Computed values

[PBEsol] (010)-oriented In2Ga3As2Sb3 surface (Imm2), 8.6-Å-thick slab: surface energy = 0.52 J/m^2
[PBEsol] InAlSe2 (P-1), (010) surface, 15.1 Å film: electron affinity = 4.14 eV
[HSE03] L21 TaCo2Al: density of states within about 0.4 eV of the Fermi energy = 0.179 states/eV per atom, maximum local spin moment = 1.343 μB [expt.: ordered moment 0.75 μB (for Co)]
[Stillinger-Weber (force field)] Zn2Cd2STe3 (Cmm2): shear sound speed (polycrystalline) = 2.089 km s⁻¹, Debye temperature (elastic) = 227.4 K
[PBEsol] RhPt2Bi4, thin film exposing the (001) face, film thickness ~12 Å, plane indexed on the ordered lattice, Sn replacing the outermost Bi atoms: density of states within about 0.2 eV of the Fermi energy = 0.587 states/eV per atom
[HISS+SOC] Y3Sc3P2As3Sb (Cm): atomic volume = 22.8 Å^3/atom
[HSE06] (010)-oriented CaMnF6 surface (C2/m), 8.6-Å-thick slab: theoretical E_gap = 3.63 eV
[r2SCAN] Ag5ZnAs (P4/mmm): density of states within about 0.4 eV of the Fermi energy = 0.303 states/eV per atom
[PBEsol] (0001)-oriented Fe3Pt surface (P63/mmc), 10.6-Å-thick slab: magnetic moment per atom = 2.10 Bohr magnetons per atom
[r2SCAN+SOC] RhBiS2 (R-3m), neutral sulfur-on-rhodium antisite defect (S(Rh)), 28-atom cell, μi = μi(pure element) (remark: doubtful: it includes the strain energy of another functional's geometry): formation energy = 3.28 eV
[PBEsol] SnPb3Se2Te2 (Fmm2): formation energy = -0.40 eV per atom
[r2SCAN+SOC] (010)-oriented Cs2ZnSi surface (Cmcm), 19.4-Å-thick slab (remark: doubtful: it includes the strain energy of another functional's geometry): surface energy = 0.39 J/m^2
[HSE03] CaAuZn3 (I4mm), (100) surface, 4.1 Å film (remark: doubtful): density of states within about 0.2 eV of the Fermi energy = 0.425 states/eV per atom
[HSE06] Tl3CoCl5 (I4/mcm), neutral interstitial thallium (Tl(i)), 36-atom cell, μi = μi(pure element) (remark: doubtful: it includes the strain energy of another functional's geometry): formation energy = 1.89 eV
[LDA] (11-20)-oriented GaAl3As2Sb2 surface (P3m1), 6.3-Å-thick slab: theoretical minimum direct band gap = 0.632 eV
[HSE06] (100)-oriented Sr2Pd2Ag surface (P4/mbm), 18.5-Å-thick slab: density of states within about 0.2 eV of the Fermi energy = 0.368 states/eV per atom